Simulation summary

We ran SevenNet-l3i5 (machine-learned potential) on CoNi3W8 (space group Pm-3m) (remark: without LO-TO splitting) and found that its ω_max(Γ) is 252 1/cm. When Co2NiAs3 (space group P63/mcm) is calculated with PBE, the lattice parameter a is 6.220 Å and the lattice parameter c is 5.013 Å. When CHfNZr (space group P21/m) is calculated with PBEsol, the electronic density of states near the Fermi level (within about 0.4 eV) is 0.241 states/eV per atom and the E − E(P2/m order, 25% unlike pairs) is -0.627 meV per atom. When Mn4NaO7Sb (space group Cmc21) is calculated with PBE+U, the volume per atom is 13.9 Å³ per atom. When 2H-CuGaO2 (space group P63/mmc) is calculated with rVV10, the volume per atom is 11.6 Å³ per atom. Measurements on CuGaO2 (R-3m) find a volume of 11.32 Å³/atom (diffraction). We ran LDA on ordered Ga0.2Al0.8P (space group R3m) and found that its volume per atom is 19.9 Å³ per atom. When In2IrLi (space group Fm-3m) is calculated with PBEsol, the electronic density of states near the Fermi level (within about 0.2 eV) is 0.362 states/eV per atom and the average vF is 8.982 10⁵ m/s. We ran PBEsol on Mg3Ag13 (space group P4mm) (-2% biaxial strain in the (001) plane) and found that its lattice parameter a is 3.987 Å, its lattice parameter c is 16.70 Å, its calculated density is 9.227 g/cm3, its mean nearest-neighbour distance is 2.820 Å, its shortest Mg–X distance (X in the first shell) is 2.819 Å and its maximum first-shell bond length around magnesium is 2.916 Å. We ran PBEsol on Ag2AuIn (space group P-6m2) and found that its bulk modulus K is 105 GPa. We ran PBE on MnO3Ti-II and found that its calculated electronic band gap is 0.94 eV. We ran PET-OMat-S (machine-learned potential) on Ge2Ni3PtSi2 (space group Pm) (under uniaxial strain of -4.5% in the [001] direction) and found that its volume per atom is 13.6 Å³ per atom. We ran B3LYP on InGa2ScN4 (space group P-42m) (+2% uniaxial strain along [100]) and found that its calculated electronic band gap is 3.33 eV. We ran optB88-vdW on PbSnTe2 (space group Pmma) ((001) biaxial strain, ε = -1%) and found that its strain energy per atom is 1.144 meV per atom and its avg. in-plane stress (+ = tension) is -0.564 GPa. When Nb2WMo2 (space group C2/m) is calculated with PBEsol, the shortest Mo–X distance (X in the first shell) is 2.687 Å and the maximum first-shell bond length around molybdenum is 3.243 Å. We ran WC on a nanosheet of ReS2Se2W and found that its electronic density of states near the Fermi level (within about 0.2 eV) is 0.451 states/eV per atom. We ran PBE on GaMnNi3Si (space group Pmma) and found that its magnetic moment per atom is 0.00 μ_B/atom.